Computed values

When SbO(AsO4) (No. 19) is calculated with r2SCAN, the bulk modulus is 67 GPa. When TiTaMn6 (Pmm2) is calculated with r2SCAN, the bulk modulus is 96 GPa. We ran r2SCAN on Ni2Pd6Te (No. 65) and found that its bulk modulus is 152 GPa. We ran PBEsol on MAX-phase Cr2GeC and found that its bulk modulus is 207 GPa. As measured, Cr2GeC (P63/mmc) has a bulk modulus of 169 GPa (powder, synchrotron XRD in a diamond anvil cell to 48 GPa). We ran r2SCAN+rVV10 on Ag23Cd15Zn6S9 (No. 115) and found that its bulk modulus is 85 GPa. We ran r2SCAN on LiCr2AlSi2 (P4mm) and found that its bulk modulus is 79 GPa. When Co2NiAl4 (No. 139) is calculated with r2SCAN, the bulk modulus is 150 GPa. When Y2ScZrO5N (No. 4) is calculated with r2SCAN, the bulk modulus is 183 GPa.